Computed values

LuAsO4 in I41/amd / PET-OMAD-S (machine-learned potential) / average volume per atom 13.1 Å^3/atom [measured: volume = 12.53 Å³/atom (diffraction)]
HfSiS₄ in I4₁/amd, no. 141 / GGA-PBEsol / static dielectric constant κ 14.7
gallium monophosphide, +1.6% isotropic strain within the (001) plane / GGA-PBEsol / computed bandgap energy 1.20 eV [measured: unstrained GaP (F-43m): band gap = 2.2 eV (surface-barrier photoresponse)]
ZrCu2Al in Fm-3m, on the lattice of ZrCu2In / GGA-PBEsol / DOS within ~0.2 eV of EF 0.340 states/eV per atom / ⟨vF⟩ 6.814 10⁵ m/s
Ru3Pt in P-6m2, on the lattice of Ru3Cu / GGA-PBEsol / DOS within ~0.2 eV of EF 0.751 states/eV per atom / ⟨vF⟩ 5.298 10⁵ m/s / ħω_p (directional average) 7.138 eV / bare in-plane plasma frequency ωp,ab 7.836 eV / Drude plasma energy ħω_p along the c axis 5.481 eV / ρ × λ (directional average) 6.073 10⁻¹⁶ Ω m²
Cu₆AuPt in Fm3̄m, no. 225 / revPBE (remark: doubtful: it includes the strain energy of another functional's geometry) / ΔE_mix vs. Pm3̄m AuCu₃ and Pm3̄m PtCu₃ -11.77 meV atom⁻¹
KSnP in P63mc / HSE06 / computed smallest valence-to-conduction band gap at the same k-point 1.660 eV
HfWC₂ in P6̄m2, no. 187 / r²SCAN / DOS within ~0.2 eV of EF 0.304 states/eV per atom / ⟨vF⟩ 7.370 10⁵ m/s / ħω_p (directional average) 6.039 eV / bare in-plane plasma frequency ωp,ab 5.181 eV / Drude plasma energy ħω_p along the c axis 7.464 eV / ρ × λ (directional average) 10.93 10⁻¹⁶ Ω m²
alpha-GeTe in R3m, -2% biaxial strain in the (0001) plane / rSCAN / computed bandgap energy 0.41 eV [measured: unstrained GeTe (R3m): optical gap = 0.5 eV]
thallous iodide in Cmcm, no. 63 / GGA-PBEsol (remark: without LO-TO splitting) / maximum zone-center phonon frequency (no LO-TO splitting) 72 cm-1
WMo3 in P2/m / r²SCAN / E_f 0.00 eV atom⁻¹
B3 aluminum monophosphide / PBE0 / computed bandgap energy 3.00 eV [measured: band gap = 2.52 eV (zincblende, 300 K, indirect)]